Simulation summary

- 3R-tungsten disulfide in R3m, [11-20] axis strained uniaxially by +1%: r2SCAN0 computed smallest direct gap 3.031 eV [measured: unstrained WS2 (3R, R3m): smallest direct gap 2.06 eV (77 K, A exciton transition energy, exciton binding not added)]
- CdPb2SSe2 in Imm2: DFT-HSE06 computed smallest direct gap 1.660 eV
- SrAl2P2 in R-3m: CAM-B3LYP computed smallest direct gap 4.520 eV
- ordered Sc0.25Ga0.25Al0.5N in Cm: DFT-HSE06 computed smallest direct gap 4.564 eV
- ordered Ga0.25Al0.75P0.5Sb0.5 in P-4m2: r2SCAN+D4+SOC computed smallest direct gap 0.924 eV
- AuGaS2 in P42/m, lattice parameters set to AuAlS2 values: MN15-L computed smallest direct gap 3.451 eV
- PbSe3TeZn3 in R3m: HSE12 computed smallest direct gap 1.405 eV
- ordered Sn0.4Ge0.6Se0.2Te0.8 in R3m, (11-20)-plane biaxial strain: -2.4%, cell clamped out of plane: DFT-HSE06 computed smallest direct gap 0.523 eV
- Ba2LaO6Ta in I4/m: r2SCAN+rVV10 computed smallest direct gap 4.254 eV
- ordered LiCl0.75Br0.25 in Pm-3m, (001)-plane biaxial strain: +2.4%, cell clamped out of plane: DSH+SOC computed smallest direct gap 8.685 eV
- ordered In0.2Al0.8P0.8Sb0.2 in R3m, [11-20] axis strained uniaxially by +3%: DFT-HSE06 computed smallest direct gap 1.207 eV
- LuScTa2O8 in C2, on the lattice of YLuTa2O8: LMBJ computed smallest direct gap 5.138 eV
- Ba2GaSbO6 in Fm-3m: DD-r2SCANH computed smallest direct gap 3.068 eV
- GeIrV in F-43m: DFT-HSE06 computed smallest direct gap 1.919 eV
- WMoS4 in P-6m2: HSE06+D3(BJ) computed smallest direct gap 1.922 eV [measured: WMoS4 (alloy, P63/mmc): smallest direct gap 1.85 eV (photoluminescence)]
- Na4Sb2Zn in R-3m: DD-RSH-CAM computed smallest direct gap 1.642 eV
- antimony(III) oxyfluoride in Pna21: GW (G0W0@PBEsol) computed smallest direct gap 5.547 eV
- yttrium oxytelluride in I4/mmm: B3PW91 computed smallest direct gap 3.567 eV
- O6PbSc2Zr in R3: DD-r2SCANH+SOC computed smallest direct gap 4.659 eV
- Ba2LaNbO6 in C2/m, +2% strain along the [010] axis, no transverse cell relaxation: DD-RSH-CAM+SOC computed smallest direct gap 5.789 eV
- Cd3SeTe5Zn3 in P3m1, P = 0.5 GPa: DFT (LDA) (remark: doubtful: the gap is so narrow that the bands may be crossed or inverted) computed smallest direct gap 0.135 eV
- Sc2BiSbO8 in Cmmm: DFT-r2SCAN (remark: doubtful: two programs disagree under PBEsol) computed smallest direct gap 1.005 eV
- H4PtSr in Immm, lattice parameters set to CaPtH4 values: DFT-r2SCAN computed smallest direct gap 2.091 eV
- AgCs2AlF6 in Fm-3m, on the lattice of AgTl2AlF6: DFT-PBEsol computed smallest direct gap 3.436 eV